cobalt in Fm-3m, substitutional Cu dopant, 1 in 27 | GGA-PBE | a-axis length 3.520 Å | doped-site bond distance d_avg, averaged over the 12 nearest neighbours 2.514 Å | change in average atomic volume 0.139 %
GaAlPAs in R3m | r²SCAN | a-axis length 3.935 Å | unit-cell parameter c 19.29 Å
InAl5N6 in P31m | GGA-PBE | a-axis length 5.542 Å | unit-cell parameter c 5.148 Å | D_calc 4.048 g/cc | ⟨dNN⟩ 1.920 Å | minimum interatomic distance 1.877 Å
WNbSi4 in C2/m | GGA-PBEsol | a-axis length 8.621 Å | lattice parameter b 3.230 Å | unit-cell parameter c 6.469 Å | D_calc 7.734 g/cc | ⟨dNN⟩ 2.634 Å | β (conventional cell) 111.9 deg
Au7Cu in Fm-3m, Pt-on-Cu substitution, 1 in 4 | GGA-PBE | a-axis length 8.223 Å | doped-site bond distance d_avg, averaged over the 12 nearest neighbours 2.934 Å | change in average atomic volume 0.338 %
Al8Cu3Pt2Co3 in Pmm2 | GGA-PBEsol | a-axis length 2.909 Å | lattice parameter b 5.911 Å | unit-cell parameter c 11.77 Å | D_calc 7.989 g/cc | ⟨dNN⟩ 2.507 Å | mean Pt–neighbor distance (14 nearest neighbors) 2.778 Å
Sn4S5Se3 in P3m1 | PBE+D3(BJ) | a-axis length 3.725 Å | unit-cell parameter c 23.59 Å
NbTiB2 in Amm2, Ta-on-Ti substitution, 1 in 7 | r²SCAN | a-axis length 3.105 Å | lattice parameter b 3.284 Å | unit-cell parameter c 8.663 Å | doped-site bond distance d_avg, averaged over the 7 nearest neighbours 2.422 Å | change in average atomic volume 0.421 %
gamma-lithium boron nitride | GGA-PBEsol | a-axis length 6.568 Å | unit-cell parameter c 10.20 Å; vs measured: a = 6.6, c = 10.35 Å (powder XRD)
Cd4Se3Te in Pmm2 | r²SCAN | a-axis length 4.420 Å | lattice parameter b 8.840 Å | unit-cell parameter c 6.223 Å
zinc metagermanate ilmenite, Sb-on-Ge substitution, 1 in 8 | GGA-PBE | a-axis length 5.103 Å | unit-cell parameter c 14.18 Å | doped-site bond distance d_avg, averaged over the 6 nearest neighbours 2.045 Å | change in average atomic volume 3.308 %
Zr2HfCN2 in Imm2 | GGA-PBE | a-axis length 3.265 Å | lattice parameter b 4.607 Å | unit-cell parameter c 9.819 Å | D_calc 9.015 g/cc | ⟨dNN⟩ 2.294 Å | minimum interatomic distance 2.274 Å
Sc2Sr2CAs2 in P-6m2 | GGA-PBEsol | a-axis length 4.011 Å | unit-cell parameter c 12.47 Å
fcc palladium | GGA-PBEsol | a-axis length 3.880 Å | D_calc 12.10 g/cc | ⟨dNN⟩ 2.744 Å | mean Pd–neighbor distance (12 nearest neighbors) 2.744 Å; vs measured: a = 3.89 Å (fcc), density 12.02 g/cm³ (at STP)
TiSnSSe3 in Pm, As substituting for Se (site 1 of 3), 16.7% As | r2SCAN+D3(BJ) | a-axis length 6.608 Å | lattice parameter b 3.688 Å | unit-cell parameter c 6.588 Å | doped-site bond distance d_avg, averaged over the 3 nearest neighbours 2.637 Å | change in average atomic volume 6.475 %
BeTeO4 in I-4 | r²SCAN | a-axis length 4.911 Å | unit-cell parameter c 7.373 Å
MoWS2Te2 in P3m1 | rev-vdW-DF2 | a-axis length 3.349 Å | unit-cell parameter c 13.10 Å
CoFe7 in I4/mmm, under -2.4% of biaxial strain in the (001) plane | GGA-PBEsol | a-axis length 5.458 Å | unit-cell parameter c 5.773 Å
Al4As3Sb in Cm | r²SCAN | a-axis length 13.61 Å | lattice parameter b 4.103 Å | unit-cell parameter c 7.110 Å | D_calc 3.862 g/cc | ⟨dNN⟩ 2.480 Å | β (conventional cell) 100.0 deg
Zr3S4Se2, ultrathin sheet | GGA-PBEsol | a-axis length 3.670 Å | lattice parameter b 19.03 Å | thickness excluding van der Waals radii 3.280 Å
TiSnS4 in P2/m | PBE+D3(BJ) | a-axis length 5.585 Å | lattice parameter b 3.521 Å | unit-cell parameter c 6.239 Å | D_calc 3.991 g/cc | ⟨dNN⟩ 2.467 Å | β (conventional cell) 91.22 deg
Pd4Y3 in R-3, Au-on-Pd substitution (site 2 of 3), 12.5% Au | r²SCAN | a-axis length 13.30 Å | unit-cell parameter c 5.719 Å | doped-site bond distance d_avg, averaged over the 8 nearest neighbours 2.992 Å | change in average atomic volume 1.113 %
GeBiSbSe4 in R3m | rev-vdW-DF2 | a-axis length 4.064 Å | unit-cell parameter c 39.04 Å
δ-molybdenum mononitride in P63mc, O-on-N substitution (site 2 of 2), 1 in 16 | GGA-PBE | a-axis length 5.734 Å | unit-cell parameter c 5.689 Å | doped-site bond distance d_avg, averaged over the 6 nearest neighbours 2.248 Å | change in average atomic volume 0.249 %